{"compound": "Au2Nb3", "space_group": "I4/mmm, no. 139", "system": "Pt substituting for Nb (next to 2 Au and 12 Nb), 1 of 15 replaced", "method": "DFT (r2SCAN)", "substitution energy [eV]": 0.07}
{"compound": "WVAsP", "space_group": "Pmn2_1, no. 31", "system": "(010) surface, slab thickness = 5.7 Å", "method": "DFT (r2SCAN)", "surface energy σ [J m⁻²]": 2.17}
{"compound": "PdSrSb", "space_group": "P-6m2, no. 187", "system": "(11-20) surface, slab thickness = 11.3 Å", "method": "r²SCAN+D3(BJ)-ATM+SOC", "remark": "doubtful: it includes the strain energy of another functional's geometry", "surface energy σ [J m⁻²]": 1.07}
{"compound": "BaO6Br2", "space_group": "C2/c, no. 15", "system": "(110) surface, slab thickness = 12.3 Å", "method": "DFT (r2SCAN)", "surface energy σ [J m⁻²]": 0.30}
{"compound": "ordered Hf1.5Zr0.5N", "space_group": "C2/m, no. 12", "system": "neutral Zr vacancy, 36-atom supercell, elemental reference states", "method": "rev-vdW-DF2", "remark": "doubtful: it includes the strain energy of another functional's geometry", "energy of formation [eV]": 3.91}
{"compound": "SnMgP", "system": "slab cut parallel to the (10-11) plane, around 8 Å in thickness, indices relative to the ordered structure's axes", "method": "DFT (PBEsol)", "density of states N(E) averaged over approximately E_F ± 0.2 eV [states/eV per atom]": 0.468}
{"compound": "Al4NP2As", "space_group": "Pmm2, no. 25", "system": "neutral P vacancy (site 1 of 2), 32-atom supercell, elemental reference states", "method": "hybrid DFT (HSE06)", "remark": "doubtful: it includes the strain energy of another functional's geometry", "energy of formation [eV]": 4.01}
{"compound": "SrGa6", "space_group": "P4/mmm", "system": "neutral B interstitial, 28-atom cell, Ga-rich", "method": "DFT (r2SCAN)", "remark": "doubtful: it includes the strain energy of another functional's geometry", "energy of formation [eV]": 3.38}
{"compound": "MnLiCl3", "space_group": "R-3, no. 148", "method": "SevenNet-0 (machine-learned potential)", "C44 [GPa]": 2.72, "maximum zone-centre vibrational frequency of the computational cell [cm-1]": 231.6, "ν_H": 0.357, "isotropic aggregate V_P [km/s]": 3.112, "transverse acoustic velocity v_T in polycrystalline form [km/s]": 1.468, "θ_D from elastic constants [K]": 177.9}
{"compound": "BiSnAg2Te4", "space_group": "P2/m, no. 10", "system": "W substituting for Bi, 1 of 4 replaced", "method": "DFT (r2SCAN)", "remark": "doubtful: a missing or small moment may come from starting with too little spin, or none", "substitution energy [eV]": 2.15}
{"compound": "Pd2Ge", "space_group": "I4/mmm", "method": "DFT (r2SCAN)", "E_f [eV/atom]": -0.45}
{"compound": "Mg2Zn3Se2Te3", "space_group": "R3m", "system": "(11-20) surface, 8.5 Å film", "method": "HISS+SOC", "ionization potential [eV]": 6.07}
{"compound": "VW3S4Se4", "space_group": "P3m1, no. 156", "system": "neutral W vacancy (next to 6 Se), cell size N_atoms = 36", "method": "HSE06+D3(BJ)", "density of states N(E) averaged over approximately E_F ± 0.4 eV [states/eV per atom]": 0.194, "spin polarisation near the Fermi level [%]": -4.92, "total magnetic moment per cell [μ_B]": 3.823, "largest atomic spin magnetic moment [μ_B]": 1.132}
{"compound": "Rb2VCl5Br", "space_group": "I4mm", "system": "neutral Br vacancy, 36-atom cell, from the pure elements", "method": "DFT (PBEsol)", "energy of formation [eV]": 0.83}
{"compound": "ordered Mn8Si0.5Ge0.5", "space_group": "C2/m, no. 12", "method": "vdW-DF2", "volume [Å3/atom]": 11.6}
{"compound": "V2MoAl", "space_group": "P42/mmc", "system": "Cr substituting for Mo, 1 in 8", "method": "DFT (PBEsol)", "substitution energy [eV]": 0.21}
{"compound": "MgCdZn4S6", "space_group": "R3", "method": "GW (G0W0 from r²SCAN)", "theoretical largest energy gap near the Fermi level [eV]": 3.508, "theoretical E_LUMO − E_HOMO [eV]": 3.508}
{"compound": "CoCrV2", "space_group": "P4/mmm, no. 123", "method": "PET-OMat-S (machine-learned potential)", "E_f [eV/atom]": -0.11}
{"compound": "GaIr2LaGe", "space_group": "P4/nmm, no. 129", "system": "(100) surface, slab thickness = 8.4 Å", "method": "DFT (PBEsol)", "E_vac − E_F [eV]": 3.94}
{"compound": "SnMnCa2Se4", "space_group": "P2/m, no. 10", "system": "neutral Se vacancy (next to 3 Ca, 1 Mn and 2 Sn), cell size N_atoms = 32", "method": "DFT (PBEsol)", "remark": "doubtful: the moment doesn't fit the electron count, so bands are partly filled on this k-mesh", "total magnetic moment per cell [μ_B]": 19.83, "largest atomic spin magnetic moment [μ_B]": 4.440}
{"compound": "tetragonal NbLaO4", "method": "SCAN+rVV10", "theoretical largest energy gap near the Fermi level [eV]": 4.643, "theoretical E_LUMO − E_HOMO [eV]": 4.643, "lab value": "NbLaO4 (C2/c): optical gap = 4.35 eV (from a fit that allows for excitons, at an unstated temperature, by diffuse reflectance, on a powder)"}
{"compound": "PdIrCs2O6", "space_group": "P-3m1, no. 164", "system": "neutral H interstitial, cell size N_atoms = 30", "method": "DFT (r2SCAN)", "remark": "not the ground state", "max. displacement of host atoms [Å]": 0.297}
{"compound": "In6N5As", "space_group": "Cm, no. 8", "method": "DFT (r2SCAN)", "length of lattice vector a [Å]": 6.323, "lattice constant b [Å]": 11.02, "c [Å]": 6.311}
{"compound": "La3RhIn4", "space_group": "Im-3m", "method": "BEEF-vdW", "E_f [eV/atom]": -0.24}
{"compound": "chalcopyrite CdSnP2", "space_group": "I-42d", "method": "hybrid DFT (HSE06)", "volume [Å3/atom]": 25.5}
{"compound": "Pt9ZrMg2", "space_group": "P4/mmm, no. 123", "method": "WC", "density of states N(E) averaged over approximately E_F ± 0.4 eV [states/eV per atom]": 0.694}
{"compound": "Al2CuNiPt2Ti2", "space_group": "P-4m2, no. 115", "system": "Zn substituting for Cu, 1 of 4 replaced", "method": "DFT (r2SCAN)", "length of lattice vector a [Å]": 4.319, "c [Å]": 6.076, "average nearest-neighbor distance at the 8-coordinate dopant site [Å]": 2.685, "lattice volume change on a per-atom basis [%]": 0.479}
{"compound": "Ta3Al2", "space_group": "P4/mbm", "method": "WC", "density of states N(E) averaged over approximately E_F ± 0.2 eV [states/eV per atom]": 0.316}
{"compound": "TiZrHf3Se10", "system": "Cl substituting for Se (site 2 of 10) in a sheet, 1 of 20 replaced", "method": "DFT (r2SCAN)", "substitution energy [eV]": -0.67}
{"compound": "InGa4P2As3", "space_group": "I-4m2", "method": "hybrid DFT (HSE06)", "theoretical largest energy gap near the Fermi level [eV]": 1.474, "theoretical E_LUMO − E_HOMO [eV]": 1.474}
{"compound": "ZnAu2GeS4", "space_group": "Pmn2_1, no. 31", "method": "PET-OMAD-S (machine-learned potential)", "θ_D from elastic constants [K]": 199.5}
{"compound": "Cu3NiPt2", "system": "slab cut parallel to the (001) plane, thickness: approx. 11 Å, indexing: ordered cell, substitution: Co for outermost Cu", "method": "hybrid DFT (HSE06)", "remark": "doubtful", "density of states N(E) averaged over approximately E_F ± 0.2 eV [states/eV per atom]": 0.321, "spin polarisation near the Fermi level [%]": -26.59}